Task: estimate the DFT-HSE06 result for beta-Ag2Te (P21/c).
Answer: ΔHf -0.16 eV atom⁻¹
Measurements on it find a formation enthalpy of -37.2 kJ/mol (298 K).

Task: estimate the DFT-HSE06 result for tetragonal intermetallic Rh2FeSn (I4/mmm).
Answer: ΔHf -0.65 eV atom⁻¹

Task: estimate the DFT-HSE06 result for cubic strontium boride SrB6 (Pm-3m).
Answer: ΔHf -0.48 eV atom⁻¹
In the lab, SrB6 (Pm-3m) shows a formation enthalpy of -50.4 kcal/mol (298 K).

Task: estimate the DFT-PBEsol result for InSb2S4Cl (C2/m).
Answer: ΔHf -0.52 eV atom⁻¹

Task: estimate the PET-MAD (a learned potential that was trained on r2SCAN), at its own relaxed structure and not DFT's result for trigonal magnesium bromide MgBr2 (P-3m1).
Answer: ΔHf -1.72 eV atom⁻¹
In the lab, it shows a formation enthalpy of -524.3 kJ/mol (hexagonal, 298 K).

Task: estimate the r2SCAN+rVV10, corrected for spin-orbit coupling result for Re3B (Cmcm).
Answer: ΔHf -0.20 eV atom⁻¹

Q: What does r2SCAN+rVV10 give for anatase TiO2 (I41/amd)?
A: The ΔHf is -3.37 eV atom⁻¹.
Measurements on it find a formation enthalpy of -939.7 kJ/mol (anatase, 298 K).

Q: What does optB86b-vdW give for K3SmGa3B12S12I (P6322)?
A: The ΔHf is -0.84 eV atom⁻¹.

Q: What does PET-MAD (a learned potential that was trained on r2SCAN), at its own relaxed structure and not DFT's give for hexagonal intermetallic Zr5Sn3 (P63/mcm)?
A: The ΔHf is -0.64 eV atom⁻¹.
When it is measured, the formation enthalpy is -570 kJ/mol.

Task: estimate the PBE0 result for witherite (BaCO3) (Pnma).
Answer: ΔHf -2.38 eV atom⁻¹
Experimentally, it has a formation enthalpy of -1216.3 kJ/mol (witherite, 298 K).

Task: estimate the MS2 result for cubic La2O3.
Answer: ΔHf -3.50 eV atom⁻¹
In experiments on La2O3 (hexagonal, P-3m1), the formation enthalpy is -428.7 kcal/mol, or -3.718 eV/atom (298.15 K).

Task: estimate the DFT-r2SCAN result for ottemannite Sn2S3.
Answer: ΔHf -0.49 eV atom⁻¹
In experiments on it, the formation enthalpy is -263.59 kJ/mol (298 K).

Q: What does r2SCAN0 give for cubic intermetallic Fe2MnGa (Fm-3m)?
A: The ΔHf is -0.05 eV atom⁻¹.

Q: What does RPBE give for tetragonal lanthanum silver antimonide LaAgSb2 (P4/nmm)?
A: The ΔHf is -0.73 eV atom⁻¹.

Task: estimate the DFT-HSE06 result for hexagonal lanthanum germanide La5Ge3 (P63/mcm).
Answer: ΔHf -0.82 eV atom⁻¹

Task: estimate the DFT (LDA) result for tetragonal thallium silver telluride TlAgTe2 (I-4m2).
Answer: ΔHf 0.02 eV atom⁻¹
Measurements on it find a formation enthalpy of -71.51 kJ/mol, or -0.1853 eV/atom (298 K, EMF).